Simulation summary

- ordered W0.75Mo0.25N (Pmm2, no. 25), +1.6% biaxial strain in the (100) plane, other dimensions held: GGA-PBE density of states within about 0.2 eV of the Fermi level 0.435 states/eV per atom, energy relative to the unstrained cell 11.02 meV/atom, mean in-plane stress, positive in tension 6.268 GPa
- ZnSiN2 (P3m1), +3.6% biaxial strain in the (0001) plane, other dimensions held: GW (G0W0 from PBE) theoretical smallest direct gap 1.131 eV
- PdSb3 (Im-3, no. 204): GGA-PBEsol volume 26.2 Å³/atom
- Al2PBi (P3m1, no. 156), +2.4% biaxial strain in the (11-20) plane: GGA-PBEsol strain normal to the (11-20) plane -1.609 %
- LaTaO4 (I-4m2, no. 119), +0.5% uniaxial strain along [110]: HSE06@PBE theoretical smallest direct gap 4.800 eV
- Ge3Si3N8 (C2), +1.6% biaxial strain in the (001) plane: GGA-PBEsol (remark: doubtful) hole mass (harmonic mean over directions) 1.422 m_e
- HgSnSTe (P4/mmm): MACE-MPA-0 (machine-learned potential) formation energy -0.19 eV/atom
- TiSO5 (Pnma, no. 62), +4.5% shear strain between [100] and [001]: LDA (remark: doubtful) hole mass (harmonic mean over directions) 1.602 m_e
- NbS2, two-dimensional (2D) nanosheet, -3% uniaxial strain in its plane, at right angles to a shortest lattice vector: GGA-PBEsol density of states within about 0.2 eV of the Fermi level 0.805 states/eV per atom, energy relative to the unstrained cell 8.092 meV/atom, uniaxial stress, positive in tension -2.802 N/m
- GeSe, sheet, +2.4% uniaxial strain along a shortest lattice vector: GGA-PBEsol energy relative to the unstrained cell 2.905 meV/atom, uniaxial stress, positive in tension 1.041 N/m
- zinc blende AlP: LDA electron effective mass 0.32 m_e
- HfZrSe3Te (P3m1, no. 156), -0.5% biaxial strain in the (0001) plane: r2SCAN+D3(BJ) density of states within about 0.2 eV of the Fermi level 0.146 states/eV per atom
- Ga3AlP3As (R3m): GGA-PBEsol (remark: doubtful) electron effective mass 0.33 m_e
- PdNiGeSi (P4mm), -1.6% biaxial strain in the (100) plane: GGA-PBEsol theoretical band gap 0.00 eV
- Pb2ZrTiO6 (P4mm, no. 99), +2.4% biaxial strain in the (001) plane, other dimensions held: PET-OMat-S (machine-learned potential) (remark: without LO-TO splitting) highest zone-center phonon 803 cm-1
- AgInSn (P3m1, no. 156): TPSS density of states within about 0.2 eV of the Fermi level 0.437 states/eV per atom, mean Fermi velocity 9.711 10⁵ m/s
- Sn3SSeTe (P3m1, no. 156): LDA formation energy -0.48 eV/atom
- HfSiO4 (F-43m, no. 216), +2% biaxial strain in the (111) plane, other dimensions held: GGA-PBE lowest optical phonon at the zone centre (negative if imaginary) 120.5 cm⁻¹, mean electronic relative permittivity 2.243 [expt.: unstrained HfSiO4 (phase not stated): electronic permittivity = 3.8]
- Al4InN5 (R-3m): PET-OMat-S (machine-learned potential) volume 9.3 Å³/atom
- Ga4SeS3 (P3m1): HSE06@PBE theoretical band gap 2.11 eV
- AlPO4 (I-4): MACE-MPA-0 (machine-learned potential) shear modulus (Hill average) 23.54 GPa, Young's modulus (Hill average) 52.57 GPa, elastic constant C11 74.70 GPa, elastic constant C12 -27.58 GPa, elastic constant C13 14.11 GPa, elastic constant C33 62.31 GPa [expt.: AlPO4 (berlinite, P3121): shear modulus = 33 GPa (single crystal, 298 K, isotropic average)]
- LiCrS2 (C2/m, no. 12): MS2 magnetic moment 0.00 μB/atom
- Ag3Br2I (P-6m2, no. 187): MS2 (remark: doubtful: it includes the strain energy of another functional's geometry) formation energy -0.21 eV/atom
- fluorite MgF2 (Fm-3m), -1% uniaxial strain along [110]: vdW-DF-cx volume 10.4 Å³/atom [expt.: unstrained MgF2 (P42/mnm): volume = 10.87 Å³/atom (diffraction)]
- NbRu2Ti (Fm-3m): GGA-PBE mean Fermi velocity 3.250 10⁵ m/s, Drude plasma energy (mean over directions) 4.535 eV, resistivity times mean free path, ρλ (mean over directions) 9.737 10⁻¹⁶ Ω m²
- PbSi6C7 (R3m, no. 160), -1.5% biaxial strain in the (0001) plane, other dimensions held: GGA-PBEsol density of states within about 0.4 eV of the Fermi level 0.043 states/eV per atom, energy relative to the unstrained cell 8.613 meV/atom, mean in-plane stress, positive in tension -8.277 GPa
- hexagonal WC (P-6m2, no. 187): AM05 (remark: without LO-TO splitting) highest zone-center phonon 631 cm-1
- HgCd2SeTe2 (I-4m2): PET-OMAD-S (machine-learned potential) formation energy -0.34 eV/atom
- SnGe2Se3 (C2/m, no. 12), +1.5% biaxial strain in the (010) plane: MACE-MPA-0 (machine-learned potential) volume 24.6 Å³/atom
- In2AlAs3 (P3m1, no. 156): GGA-PBEsol elastic constant C33 115.3 GPa, elastic constant C44 26.41 GPa, Poisson's ratio (Hill average) 0.287, Vickers hardness (empirical estimate) 4.554 GPa, longitudinal speed of sound in a polycrystal 4.470 km/s, transverse speed of sound in a polycrystal 2.442 km/s
- MoReSe4, two-dimensional (2D) nanosheet: GGA-PBEsol density of states within about 0.2 eV of the Fermi level 0.424 states/eV per atom
- LuAgS2 (I41/amd, no. 141), -1.6% biaxial strain in the (100) plane: GGA-PBEsol lattice constant c 11.32 Å, density 7.304 g/cm³, mean distance to the nearest neighbour 2.611 Å, shortest distance from Lu to its first shell of neighbours 2.613 Å, longest distance from Lu to its first shell of neighbours 2.680 Å, strain normal to the (100) plane 1.064 %